hybrid DFT (HSE06) predicts that AlGa<sub>5</sub>As<sub>2</sub>Sb<sub>4</sub> (space group Pmm2, no. 25) has a computed widest gap near the Fermi level of 0.939 eV and a computed gap between filled and empty levels of 0.939 eV.
hybrid DFT (HSE06) gives Sr substituting for Ra (5-fold site) in Ra2CaBi2 (space group Cc) (1 in 12) a computed widest gap near the Fermi level of 0.997 eV and a computed gap between filled and empty levels of 0.997 eV.
DFT-PBEsol predicts that CuBS<sub>2</sub> (space group I-42d, no. 122) has a computed widest gap near the Fermi level of 1.630 eV and a computed gap between filled and empty levels of 1.630 eV. Experiment gives it an optical gap of 3.61 eV (at an unstated temperature, by diffuse reflectance, on a powder).
hybrid DFT (HSE06) gives a P substitutional on Se in Pb<sub>4</sub>MgS<sub>4</sub>Se (space group C2/m, no. 12) (on 1 of 5 sublattice sites) a computed widest gap near the Fermi level of 1.017 eV and a computed gap between filled and empty levels of 0.000 eV.